crystal; symmetry; system; functional; remark; net spin moment [Bohr magnetons per atom]; experimental value
gamma′-Co3Ti; -; +3% biaxial strain in the (110) plane, other dimensions held; r²SCAN; doubtful; 0.70; -
Pd4Co; I4/m, no. 87; spins ferromagnetic; TM; -; 0.68; -
CuMgLi2F6; P4/mmm, no. 123; -; rev-vdW-DF2; -; 0.09; -
GaCoVRu; F-43m, no. 216; on the lattice of RuFeCoGa; r2SCAN-L; -; 0.25; unstrained GaCoVRu (alloy, Pm-3m): saturation moment per atom 0.21 μB (5 K, VSM magnetisation isotherm up to 40 kOe)
Sn2VHfS8; P3m1, no. 156; -0.5% biaxial strain in the (0001) plane; DFT-LDA; doubtful: the smearing may have much effect on the result; 0.09; -
RuPuB4; Cmmm, no. 65; +3% uniaxial strain along [010]; r²SCAN; not the ground state; 0.80; -
AuCo5; Cmmm, no. 65; -; mBEEF; -; 1.52; -
NiCaO2; P4/mmm, no. 123; at 12 GPa; LDA (VWN); -; 0.08; -
BiRuNaSbO6; R3, no. 146; +2.4% biaxial strain in the (0001) plane; GGA-PBEsol; -; 0.10; -
MnLaO3; Imma, no. 74; -; r²SCAN; -; 0.80; -
RuCoSi; P4/nmm; -; GGA-PBEsol; -; 0.16; -
CuCoO4; I4_1md, no. 109; at 16 GPa; MS0; -; 0.34; -
MnRh2Ga; Fm-3m; spins parallel; N12; -; 1.03; -
MnTe5F; P-1, no. 2; -; HSE; -; 0.59; -
LiAu2Gd; Fm-3m, no. 225; -; r²SCAN; -; 1.90; -
NiBa3O4; R-3c, no. 167; +1% biaxial strain in the (0001) plane; r²SCAN; -; 0.25; -
Fe4Ni2CdGa; P-4m2; -; GGA-PBEsol; -; 1.22; -
Ti2CrPt9; P4/mmm; -1% biaxial strain in the (110) plane; GGA-PBEsol; -; 0.26; -
Mn2SiGe; P21; -; GGA-PBEsol; -; 0.49; MnSi0.5Ge0.5 (alloy, B20 cubic chiral, P213): saturation moment per atom 0.5 μB (high-field magnetization)
PbCo2Mn; Fm-3m, no. 225; +1.5% uniaxial strain along [001]; DFT-LDA; -; 1.26; -
CoFe2; P-3m1, no. 164; +2.4% biaxial strain in the (0001) plane, other dimensions held; r²SCAN; -; 2.48; -
Sc2MnCuGa4; Amm2; -; GGA-PBEsol; -; 0.30; -
FeHgC4N4S4; I-4, no. 82; -; vdW-DF-C09; -; 0.29; -
Fe3B; I-42m; +3% biaxial strain in the (001) plane; GGA-PBEsol; -; 1.37; -